Formula	Space group	Case	Functional	Result	measured
CaZrSn2O7	C2	-	r2SCAN	calculated minimum direct band gap 3.591 eV	-
monoclinic PbLi2Rb2O4	No. 12	-	HSE06	calculated minimum direct band gap 3.126 eV	-
Ge3Si11	R3m	+0.8% uniaxial strain along [1-100]	HSE06	calculated minimum direct band gap 1.851 eV; strain energy 0.689 meV/atom; σ (uniaxial, tension positive) 1.337 GPa	-
SrCu2O2	I41/amd	-2% uniaxial strain along [001]	HSE03	calculated minimum direct band gap 2.991 eV	unstrained SrCu2O2 (I41/amd): band gap = 3.3 eV
GeSi3	P-4m2	+1.5% biaxial strain in the (001) plane	GFN1-xTB (tight binding)	calculated minimum direct band gap 0.343 eV	-
tetragonal strontium aluminum niobate (Sr2AlNbO6)	No. 87	uniaxial [110] strain of +2.4%	DSH+SOC	calculated minimum direct band gap 5.688 eV	-
monoclinic ordered In0.5Ga0.5As0.25P0.5Sb0.25	No. 3	under an applied pressure of 0.5 GPa	HSEsol	calculated minimum direct band gap 0.542 eV	-
LiZrPtIn	F-43m	-	HSE06	calculated minimum direct band gap 2.117 eV	-